Simulation summary

When KMnS$_2$ (space group C2/c) is calculated with DFT (PBE), the Debye temperature from elastic constants is 236.3 K. When neutral antisite Ga on the As sublattice (Ga$_{\mathrm{As}}$) (site 6 of 7) in Al$_3$As$_7$Ga$_4$ (space group R3m) (calculated in a cell of 56 atoms) is calculated with r2SCAN meta-GGA, the average outward displacement of the defect's nearest neighbors is 0.048 Å and the largest displacement of a host atom is 0.093 Å. We ran DFT (PBE) on a (010)-oriented surface of Ge$_2$PdPt (space group Pmc2$_1$) (t$_{film}$ = 6.3 Å) and found that its specific surface energy is 1.46 J/m^2. When a (010)-oriented surface of Ag$_2$BaSe$_4$Sn (space group I222) (t$_{film}$ = 3.9 Å) is calculated with HSE06@PBE, the ionization energy is 6.35 eV. When a (100)-oriented surface of ordered In$_{0.5}$Al$_{0.5}$P (space group P$\bar{4}$m2) (t$_{film}$ = 6.0 Å) is calculated with DFT-LDA (remark: doubtful: it includes the strain energy of another functional's geometry), the specific surface energy is 0.98 J/m^2. We ran DFT (PBE) on a Cd substitutional on Al (Cd$_{\mathrm{Al}}$) (site 2 of 2) in Al$_2$As$_4$In$_3$P (space group Cm) (site fraction 1/6) (remark: doubtful: it includes the strain energy of another functional's geometry) and found that its ΔE$_{sub}$ is 1.10 eV. When a sheet of AlB3P4 (space group C2/m) (2 layers) is calculated with rVV10, the energy of cleavage is 0.39 J/m^2. We ran r2SCAN meta-GGA on C$_3$Ge$_3$Si$_4$Sn$_2$ (space group Cm) and found that its formation energy is 0.38 eV per atom. We ran DFT-LDA on a nanosheet of ordered W$_{0.5}$Mo$_{0.5}$S$_2$ (space group C2/m) (1 monolayer) and found that its EA is 4.27 eV. We ran DFT (PBEsol) on diamond-cubic Ge (space group Fd-3m) and found that its average volume per atom is 23.2 Å3/atom. Experimentally, it has a volume of 22.64 Å³/atom (298 K, diffraction). When the (11-20) surface of BAlSb2 (space group R3m) (6.1 Å film) is calculated with r2SCAN meta-GGA, the mean density of states in a window of roughly ±0.2 eV centred on E$_F$ is 0.154 states/eV per atom. When a (001)-oriented surface of sodium orthothiostannate (space group P$\bar{4}$2$_1$c) (t$_{film}$ = 10.4 Å) is calculated with r2SCAN meta-GGA (remark: doubtful: it includes the strain energy of another functional's geometry), the specific surface energy is 0.43 J/m^2. When a (10$\bar{1}$0)-oriented surface of C$_3$Hf$_2$Sc (space group P$\bar{3}$m1) (t$_{film}$ = 5.7 Å) is calculated with SevenNet-0 (machine-learned potential), the specific surface energy is 3.49 J/m^2. When an As substitutional on O (As$_{\mathrm{O}}$) (site 1 of 2) in BZO (space group I4/mcm) (site fraction 1/18) is calculated with DFT (PBE) (remark: doubtful), the calculated width of the largest electronic gap close to E$_F$ is 0.830 eV. As measured, undoped BaZrO3 (perovskite, Pm-3m) has a band gap of 5.0 eV (powder, optical spectroscopy). When a (110)-oriented surface of CoFePd$_2$ (space group Pmmm) (t$_{film}$ = 4.4 Å) is calculated with r2SCAN meta-GGA, the work function Φ is 4.71 eV. We ran SevenNet-l3i5 (machine-learned potential) on Ca$_2$O$_6$TiZr (space group C2/m) and found that its average volume per atom is 12.5 Å3/atom.